Calculated properties

TbMnO3 (space group No. 62)
functional: SCAN
cell volume per atom: 11.2 Å³ per atom
measured: volume 11.43 Å³/atom (diffraction)

AuI (space group No. 138)
functional: PET-MAD (a learned potential that was trained on r²SCAN), at its own relaxed structure and not DFT's
E_form: -0.08 eV per atom
measured: formation enthalpy 0 eV/atom (298 K)

chalcopyrite-type ZnSnP2
functional: GGA-PBE
top Γ-point phonon frequency ν_max with the long-range dipole-dipole (LO-TO) correction: 340 1/cm

InCl3 (space group No. 12)
functional: rVV10
cell parameter a: 6.498 Å
lattice constant b: 11.234 Å
lattice constant c: 6.244 Å
beta: 109.92 deg
measured: a = 6.415, b = 11.09, c = 6.292 Å (229.99 K, X-ray diffraction, on the paper's own axes)

KI (space group No. 225)
functional: optB86b-vdW
E_form: -1.54 eV per atom
measured: formation enthalpy -78.3 kcal/mol, or -1.7 eV/atom (NaCl type, 298 K)

rock-salt SrO (space group No. 225)
functional: r²SCAN+rVV10
elastic modulus C33: 194 GPa
elastic modulus C44: 54.9 GPa
elastic modulus C66: 54.9 GPa
measured: C44 55.6 GPa (298 K)

Lu5Si3 (space group P63/mcm)
functional: DFT-LDA
cell parameter a: 8.042 Å
lattice constant c: 5.973 Å
measured: a = 8.241 Å (Mn5Si3 type)

rutile (TiO2)
functional: PET-OMATPES (a learned potential that was trained on r²SCAN), at its own relaxed structure and not DFT's
E_form: -3.28 eV per atom
measured: formation enthalpy -218 kcal/mol (rutile, 298 K)

BaZnF4 (space group No. 36)
functional: PBE+D3
calculated smallest direct gap: 4.74 eV

CuF (space group No. 216)
functional: MS2
cell parameter a: 4.792 Å

rock-salt VN (space group Fm-3m)
functional: revPBE+D3
cell parameter a: 4.059 Å
measured: a = 4.129 Å (fcc)

otavite (CdCO3) (space group R-3c)
functional: HSE06 hybrid DFT
E_form: -1.42 eV per atom
measured: formation enthalpy -750.6 kJ/mol (otavite, 298 K)

Cu2ZnSiS4 (space group No. 31)
functional: HSE06+D3
E_form: -0.69 eV per atom

NaCrSi2O6 (space group C2/c)
functional: r²SCAN+D4
bulk modulus B0: 135 GPa
measured: bulk modulus 134 GPa (with a fitted pressure derivative of 2.0, by high-pressure x-ray diffraction, on a single crystal)

LaNi (space group No. 63)
functional: HSE06 hybrid DFT
cell volume per atom: 22.9 Å³ per atom

FeSiO3 (space group No. 61)
functional: r²SCAN+U, Reuss's bound at 300 K
bulk modulus B0: 81 GPa
measured: bulk modulus 101 GPa (295 K, Voigt-Reuss-Hill average of measured elastic constants)